First-principles data

Zr₄WC₅ (R-3m), uniaxial [0001] strain of -1.2%; PBEsol; N(E) within ~0.2 eV of E_F 0.235 states/eV per atom; energy relative to the unstrained structure 2.279 meV per atom; uniaxial stress (tension positive) -4.840 GPa
SrPbGeO₄ (P2₁2₁2₁), +0.75% equibiaxial strain in (010); PBE; CBM effective mass 0.89 mₑ
GeSiN₂O (P2₁), -1.5% equibiaxial strain in (100); PBEsol (remark: doubtful); hole effective mass m_h* harmonically averaged over directions 1.978 mₑ
Hf₃MoN₂ (Amm2), uniaxial [001] strain of +2.4%; PBE; lattice parameter a 3.200 Å; unit-cell parameter b 7.496 Å; c lattice constant 7.417 Å; ρ 12.31 g cm⁻³; average nearest-neighbor distance ⟨d_NN⟩ 2.176 Å; d_min(Hf–first shell) 2.188 Å
FePtNi₃ (I4mm); PET-OMat-S (machine-learned potential); incompressibility 197 GPa
silica (C2/c); r2SCAN; computed E_gap 6.42 eV [expt.: SiO2 (amorphous): band gap 8.9 eV (approximate)]
Ba2SbI (P4/mmm), +1.6% biaxial strain in the (001) plane; LDA+SOC (remark: doubtful); N(E) within ~0.2 eV of E_F 0.170 states/eV per atom
Hg2HfSe4 (I-4); PBEsol; atomic volume 28.0 A^3/atom
PtNi₄Zn₅ (C2/m), ε = +3% along [100], all other strain components zero; PBE (remark: doubtful: it includes the strain energy of another functional's geometry); energy relative to the unstrained structure -9.256 meV per atom
WMoO6 (P4mm); vdW-DF-cx; min. optical phonon freq. at Γ (imag. as negative) -126.6 1/cm
Pb2SSe (Pmn21); rev-vdW-DF2; atomic volume 27.9 A^3/atom
cesium strontium iodide (Cm); rSCAN (remark: doubtful); hole effective mass m_h* harmonically averaged over directions 1.412 mₑ
Au₂Ag₃Cu₃ (P4mm); PET-MAD-S 1.6 (machine-learned potential) (remark: without LO-TO splitting); ω_max(Γ) 195 1/cm
HfMoCSi (R3m); r2SCAN; N(E) within ~0.2 eV of E_F 0.296 states/eV per atom; mean carrier speed at the Fermi energy 3.598 10⁵ m/s
MnSiCO (Cm), -1.5% equibiaxial strain in (001); revTPSS; hole effective mass m_h* harmonically averaged over directions 1.114 mₑ; maximum atom-resolved spin moment 4.111 μ_B
Sc₂ZnO₄ (R3m); rigid-ion Morse (force field); incompressibility 167 GPa
MgBiSbSe₄ (C2/m); PBE; heat of formation -0.59 eV/atom
Sr₂CaWO₆ (Fm-3m), at 4 GPa; PET-MAD-S 1.6+D3(BJ) (machine-learned potential); atomic volume 13.5 A^3/atom [expt.: Sr2CaWO6 (P21/c) at ambient pressure: volume 13.84 Å³/atom (293 K, diffraction)]
CsCl-type LiAg, uniaxial [110] strain of -1%; PBEsol; ρ 6.360 g cm⁻³; average nearest-neighbor distance ⟨d_NN⟩ 2.685 Å; d_min(Ag–first shell) 2.685 Å; first-shell Ag bond distance (max.) 2.696 Å; mean transverse strain ε_trans 0.366 % [expt.: unstrained LiAg (CsCl type, Pm-3m): density 5.99 g/cm³]
Cr₃TaCN₃ (P3m1), uniaxial [0001] strain of -1.6%; PBEsol (remark: without LO-TO splitting); ω_max(Γ) 765 1/cm
In4GaP3Sb2 (R3m); PBEsol; heat of formation -0.08 eV/atom
Li4C2PN3 (Amm2), +1.2% uniaxial strain along [001]; PBEsol; first-shell C bond distance (max.) 1.245 Å; mean transverse strain ε_trans -0.538 %
Ga2TeS (P-6m2), +1.5% biaxial strain in the (0001) plane; PBE+D3(BJ); out-of-plane strain normal to (0001) -1.247 %
LiAl₅S₈ (F-43m); AM05; incompressibility 77 GPa